First-principles data

According to PBE, LiIrZn2 [Fm-3m, No. 225] has a mean atomic volume of 13.8 Å^3/atom.
According to MACE-MPA-0 (machine-learned potential), ordered AlP0.5As0.5 [R3m, No. 160] (-1.5% biaxial strain in the (0001) plane) has a mean atomic volume of 21.5 Å^3/atom.
According to r2SCANh, ScGe2SbSe5 [P3m1] (-2.25% biaxial strain in the (0001) plane, other dimensions held) has a calculated smallest valence-to-conduction band gap at the same k-point of 1.127 eV.
At the MACE-MPA-0 (machine-learned potential) level, Ti4IrAg3 [P4/mmm, No. 123] shows a ΔEf of -0.12 eV atom⁻¹.
At the r2SCAN level, MgMnSeTe [Pmm2, No. 25] shows a mh* (harmonic average over directions) of 0.884 m_e and a maximum local spin moment of 4.352 μB.
At the PBE level, L10 PtZn [P4/mmm] (+2% biaxial strain in the (001) plane) shows a perpendicular strain ε⊥ along the (001) normal of -2.938 %.
According to PBE, Sb2PAs [R3m, No. 160] (remark: doubtful) has a mean magnitude of the group velocity on the Fermi surface of 3.527 10⁵ m/s.
At the MACE-MPA-0 (machine-learned potential) level, Ba3ZrTi2O9 [P4/mmm, No. 123] (+1.5% shear strain between [110] and [001]) shows a shear stress of 1.415 GPa.
At the PBE level, ZrNbCN [P4/mmm, No. 123] shows a DOS near EF (about ±0.2 eV) of 0.371 states/eV per atom and a mean magnitude of the group velocity on the Fermi surface of 7.684 10⁵ m/s.
At the PBE level, WMo3S3Se5 [P3m1] shows a me* of 0.62 m_e.
At the PBE+D3(BJ) level, W3MoS2Se6 [Pm] shows a mean atomic volume of 19.3 Å^3/atom.
At the SevenNet-0+D3(BJ) (machine-learned potential) level, ordered BeSn0.5Si0.5N2 [Aem2, No. 39] shows an isotropic shear modulus μ (Hill approximation) of 107.3 GPa, a Young's modulus (Voigt–Reuss–Hill average) of 271.0 GPa, a frequency of the highest optical mode at Γ in the computed cell of 838.3 1/cm and a relative energy E_rel (reference: I-4 ordering) of 38.53 meV atom⁻¹.
At the r2SCAN level, a sheet of Sb2STe2 (-1.2% biaxial strain in its plane) shows a strain energy Es of 1.465 meV atom⁻¹ and an avg. in-plane σ2D (tension > 0) of -0.594 N/m.
At the SevenNet-l3i5+D3(BJ) (machine-learned potential) level, LiNaTa2O6 [P4/mmm] shows a bulk modulus B of 201 GPa.
According to PBE+D3(BJ), Sb4Se3S3 [Pmn21] has an a-axis length of 3.916 angstrom, a lattice parameter b of 11.48 angstrom, a unit cell dimension c of 11.13 angstrom, a theoretical density of 5.442 g/cm^3, an average nearest-neighbor distance of 2.601 angstrom and a shortest Se–neighbor distance in the first coordination shell of 2.639 angstrom.
According to SevenNet-0 (machine-learned potential), InAlO3 [R3c, No. 161] (remark: without LO-TO splitting) has a maximum zone-center phonon frequency (no LO-TO splitting) of 649 1/cm.
At the MACE-MPA-0 (machine-learned potential) level, NbZrTa2Si8 [Amm2] shows a bulk modulus B of 172 GPa.
At the PET-OMAD-S+D3(BJ) (machine-learned potential) level, defect chalcopyrite CdGa2Te4 shows a mean atomic volume of 29.6 Å^3/atom. Measurements on it find a volume of 31.32 Å³/atom (diffraction).
According to PBE+U, Eu2AlGe3 [Pnma, No. 62] has a mean atomic volume of 25.1 Å^3/atom.
According to HSE06, spinel Co3O4 (at 4.5 GPa) has a magnetic moment of 0.00 μB/atom.
According to r2SCAN, HgCdSeTe [P4/mmm] has a DOS near EF (about ±0.2 eV) of 0.319 states/eV per atom.
At the r2SCAN+D3(BJ) level, WHfSSe3 [P3m1, No. 156] shows a ΔEf of -1.01 eV atom⁻¹.
According to PBE, La2YAl3O9 [P4/mmm, No. 123] has an isotropic shear modulus μ (Hill approximation) of 129.5 GPa, a Young's modulus (Voigt–Reuss–Hill average) of 317.8 GPa, an elastic stiffness c11 of 335.1 GPa, an elastic stiffness c12 of 127.2 GPa and an elastic stiffness c13 of 121.8 GPa.
At the MACE-MPA-0 (machine-learned potential) level, ZnCdSb2O7 [Imma, No. 74] shows a ΔEf of -1.49 eV atom⁻¹.